DFT results

When the (010) surface of Ga (Cmce) (7.6 Å film) is calculated with r2SCAN+D3(BJ), the workfunction is 4.54 eV. When Ga (Cmce) is measured, the work function is 4.32 eV (polycrystal, photoelectric effect).

We ran DFT (PBEsol) on RhPb2(101) surface (I4/mcm) (d_slab = 8.8 Å) and found that its workfunction is 4.12 eV.

When TaNb3N4(11-20) surface (P-6m2) (d_slab = 7.4 Å) is calculated with DFT (PBEsol), the workfunction is 4.06 eV.

When a two-dimensional (2D) nanosheet of CrNbSe4 is calculated with HSEsol (remark: doubtful: this k-mesh is coarse for a metal), the workfunction is 5.36 eV.

We ran DFT (PBE) on TiSi(100) surface (Cmmm) (d_slab = 5.4 Å) and found that its workfunction is 3.90 eV.

We ran DFT (PBEsol) on a (001) film of CuAl5 (about 13 Å thick ({111} on the underlying cubic axes)) and found that its workfunction is 4.19 eV.

When the (11-20) surface of Li3InGa (R3m) (6.9 Å film) is calculated with DFT (PBE), the workfunction is 3.86 eV.

We ran PBE+rVV10L on the (001) surface of SrRuO3 (Pnma) (8.3 Å film) and found that its workfunction is 4.52 eV. Experiment gives SrRuO3 (Pnma) a work function of 5.3 eV (approximate value).

We ran DFT (PBEsol) on TiNbGe2Si2(100) surface (C2) (d_slab = 4.3 Å) and found that its workfunction is 4.51 eV.

We ran DFT (PBE) on a (110) film of AlP (about 12 Å thick, with Sb for the outermost P) (remark: doubtful) and found that its workfunction is 4.34 eV.

When a two-dimensional (2D) nanosheet of TaS2 (R-3m) (1-layer slab) is calculated with rev-vdW-DF2, the workfunction is 5.24 eV. As measured, TaS2 (P63/mmc) has a work function of 5.6 eV.

We ran DFT (PBEsol) on LiNiO2(001) surface (I41/amd) (d_slab = 8.3 Å) and found that its workfunction is 4.95 eV.

When β-SbO2(001) surface (d_slab = 9.1 Å) is calculated with r2SCAN meta-GGA, the workfunction is 6.60 eV.

When half-Heusler MgCuSn(110) surface (d_slab = 11.0 Å) is calculated with DFT-LDA, the workfunction is 4.46 eV.

When Zn2Al3(001) surface (Immm) (d_slab = 14.1 Å) is calculated with DFT (PBEsol), the workfunction is 4.14 eV.

When RuPt(11-20) surface (P-6m2) (d_slab = 9.6 Å) is calculated with r2SCAN meta-GGA, the workfunction is 4.91 eV.

When a (100) film of Pt3Au2Cu (about 9 Å thick (on the ordered crystal's own axes), with Ni for the outermost Au) is calculated with DFT (PBEsol), the workfunction is 5.02 eV.

We ran DFT (PBE) on the (100) surface of Hf2PbSi (Pmn21) (7.9 Å film) and found that its workfunction is 3.82 eV.

We ran DFT (PBEsol) on rutile VO2(100) surface (P42/mnm) (d_slab = 11.3 Å) and found that its workfunction is 5.73 eV. In the lab, VO2 (P21/c) shows a work function of 4.81 eV.

When the (10-10) surface of LuY (R-3m) (5.0 Å film) is calculated with DFT (PBE), the workfunction is 3.11 eV.

When rock-salt TiC(001) surface (Fm-3m) (d_slab = 10.7 Å) is calculated with vdW-DF-C09, the workfunction is 4.63 eV. Experimentally, it has a work function of 3.8 eV ((001) face, experiment quoted from Oshima et al.).

When W3Mo4(110) surface (C2/m) (d_slab = 4.3 Å) is calculated with DFT (PBEsol), the workfunction is 4.49 eV.

We ran DFT (PBE) on fcc Ti(111) surface (d_slab = 9.5 Å) and found that its workfunction is 4.51 eV. When Ti (P63/mmc) is measured, the work function is 4.3 eV (approximate value).

We ran DFT (PBE) on a thin film exposing the (10-10) face of Al (thickness of about 7 Å, with substitution of the outermost Al by Ni) and found that its workfunction is 4.52 eV.